At the PBEsol level, Hf4C2TeSe (R3m) (2 + 2 superlattice) shows a V/N of 16.2 Å3/atom. As measured, InVO4 (Cmcm) has a volume of 13.53 Å³/atom (diffraction). At the r2SCAN level, wolframite-type InVO4 shows a V/N of 11.0 Å3/atom. At the r2SCAN level, orthorhombic TaCuNiPd (Pmm2) (superlattice with a 2 + 2 repeat) shows a V/N of 13.5 Å3/atom. According to SOGGA, trigonal Na2SrSe2 (P-3m1) has a V/N of 27.0 Å3/atom. According to PET-OMAD-S (machine-learned potential), orthorhombic MoP2 (Cmc2_1) has a V/N of 14.3 Å3/atom. According to r2SCAN, antiperovskite Sc3InC (Pm-3m) has a V/N of 18.8 Å3/atom. At the MACE-MPA-0 (machine-learned potential) level, Hf2InN (R-3m) shows a V/N of 16.8 Å3/atom. According to HSE06, cubic TaMo3 (Fm-3m) has a V/N of 15.9 Å3/atom. According to AM05, orthorhombic TaRh (Pmma) has a V/N of 15.5 Å3/atom. According to vdW-DF-cx, rhombohedral ScSbIn2O6 (R3) (superlattice with a 1 + 1 repeat) has a V/N of 13.3 Å3/atom. According to HSE06, monoclinic Ca2ZrPbO6 (C2/m) has a V/N of 13.4 Å3/atom. According to r2SCAN, orthorhombic Hf2ZrScNb4 (Cmm2) (superlattice with a 2 + 2 repeat) has a V/N of 20.4 Å3/atom. At the r2SCAN level, trigonal InSn (P-3m1) (superlattice with a 2 + 2 repeat) shows a V/N of 26.8 Å3/atom. According to PBEsol+D3(BJ)-ATM, trigonal TiNbC (P3m1) (superlattice with a 3 + 3 repeat) has a V/N of 13.0 Å3/atom. At the PET-OMat-S (machine-learned potential) level, trigonal HfZrNi2Cu2Al2 (P3m1) (superlattice with a 1 + 1 repeat) shows a V/N of 14.9 Å3/atom. At the PET-OMat-S (machine-learned potential) level, orthorhombic TiAu5 (Cmmm) shows a V/N of 17.7 Å3/atom. According to rMS-RPBEl, cubic CrCu3 (Pm-3m) (remark: not the ground state; doubtful) has a V/N of 12.6 Å3/atom. According to PBEsol, A15 V3Ga has a V/N of 13.2 Å3/atom. At the HSE06 level, Ca2Pb4Te3Se3 (Pmmn) (2 + 2 superlattice) shows a V/N of 31.4 Å3/atom. According to r2SCAN, monoclinic Li3AgH4Se4 (P2) has a V/N of 18.7 Å3/atom. According to HSE06, orthorhombic Ti4Cu3Ni3 (Cmme) (superlattice with a 2 + 2 repeat) has a V/N of 13.2 Å3/atom. At the r²SCAN+D4 level, monoclinic BaSrCu2Si4 (C2/m) (superlattice with a 2 + 2 repeat) shows a V/N of 20.0 Å3/atom. At the PBEsol level, Lu2NiIrAl4 (Amm2) (1 + 1 superlattice) shows a V/N of 17.3 Å3/atom. According to r²SCAN-L, PdAu (Pm-3m) (1 + 1 superlattice) has a V/N of 16.7 Å3/atom. According to PBEsol, tetragonal DyCuOSe (P4/nmm) has a V/N of 16.0 Å3/atom. According to r2SCAN, SbRh3 (Pm-3m) has a V/N of 15.1 Å3/atom. At the PBEsol level, rhombohedral K2TaNbO6 (R3m) (superlattice with a 2 + 2 repeat) shows a V/N of 12.7 Å3/atom. According to HSE06, monoclinic TaMoV2C2 (Pm) has a V/N of 11.8 Å3/atom. At the r2SCAN level, cubic Lu3InC (Pm-3m) shows a V/N of 21.7 Å3/atom. According to MS-B86bl, hexagonal HfRuGe (P-6m2) has a V/N of 16.4 Å3/atom. At the r2SCAN level, tetragonal Ta2WAl (P4/mmm) shows a V/N of 16.8 Å3/atom. At the HSE06 level, orthorhombic Ta2Zn3Pt3 (Pmc2_1) (superlattice with a 2 + 2 repeat) shows a V/N of 15.7 Å3/atom.